Simulation summary

BrClCsLi (space group P4/nmm, No. 129) by PBEsol, Reuss's bound at 300 K → Reuss bulk modulus at 300 K by PBEsol 12.8 GPa
AlB2O12P3 (space group Cc, No. 9) by r2SCAN+rVV10 → energy of formation -2.59 eV/atom
O6Rb2UZr (space group P4/mmm, No. 123) by r²SCAN → calculated band gap 0.83 eV
H6PdRb2 (space group Fm-3m, No. 225) by HSE06 → calculated band gap 4.50 eV
niobium oxide dichloride (space group C2, No. 5), gap: HSE06, wavelength: 468, thickness: 500 by r2SCAN+rVV10 → calculated Kane energy of the transition across the least direct gap 0.00 eV
HgMg2 (space group I41/amd, No. 141) by r²SCAN → volume 20.7 Å³/atom; vs experiment: HgMg2 (Pnma): volume 21.05 Å³/atom (diffraction)
yttrium bromide (space group P63/mcm, No. 193) by HSE06 → calculated least direct gap 3.80 eV
cubic perovskite cesium magnesium fluoride by r2SCAN+rVV10 → highest vibration at Γ, without the longitudinal shift 316 cm⁻¹, frequency of the strongest infrared line 277 cm⁻¹, share of the strongest infrared line in the strength of all 88 %, strength of the strongest infrared line 1121 km/mol per formula unit, strength per volume of all the infrared lines 17.54 km/mol per Å³
olivine-type Ca2GeS4 by r2SCAN+rVV10 with independent particles and HSE06's gap → electronic permittivity by independent particles 4.45, Abbe number 20.6, spread of the onset of absorption between polarisations 0.17 eV, absorption coefficient at 589 nm 0.00 per μm
NiSnTe (space group F-43m), wavelength: 633, thickness: 10 by PBEsol → mean absorption of a small sphere in water from 700 to 1350 nm 3.6 μm² per μm³, mean ε2 of the transitions between bands from 800 to 2500 nm 58.3
BeF6K2V (space group Fm-3m, No. 225) by r2SCAN+U (remark: the magnetic order is undecided) → largest atomic moment 2.28 μB, magnetisation 0.30 T, lead of parallel spins over the best other order 0.0 meV per magnetic atom
PdPS (space group P21/c) by HSE06 → calculated band gap 1.05 eV; vs experiment: PdPS (Pbcn): optical gap 1.38 eV (single crystal, 298 K, optical transmission)